Benchmark for alpha-BaCu2S2

Volume. Calculations give 18.42 Å³/atom with DFT-PBEsol, 18.75 Å³/atom with HSEsol, 18.38 Å³/atom with HSE06+D3, 18.94 Å³/atom with r2SCAN+rVV10, 19.55 Å³/atom with DFT-PBE, 19.26 Å³/atom with DFT-r2SCAN, 18.64 Å³/atom with SevenNet-l3i5+D3(BJ) (machine-learned potential) and 19.55 Å³/atom with DFT-HSE06. Experiment gives 19.51 Å³/atom (diffraction) and 19.67 Å³/atom (diffraction).

Band gap. Calculations give 0.96 eV with DFT-PBEsol, 2.24 eV with an optimally tuned hybrid with spin-orbit coupling, 1.96 eV with HSEsol, 1.33 eV with DFT-r2SCAN, 1.33 eV with r2SCAN+D4, 2.07 eV with DFT-HSE06, 2.13 eV with DD-r2SCANH with spin-orbit coupling, 2.07 eV with HSE06, with r2SCAN's spin-orbit correction, 1.11 eV with DFT (LDA), 1.98 eV with HSE06+D3, 1.88 eV with TASK, 1.28 eV with r2SCAN+rVV10, 0.89 eV with vdW-DF3-opt1 and 0.90 eV with DFT-PBE. Measurements give 2.3 eV (α).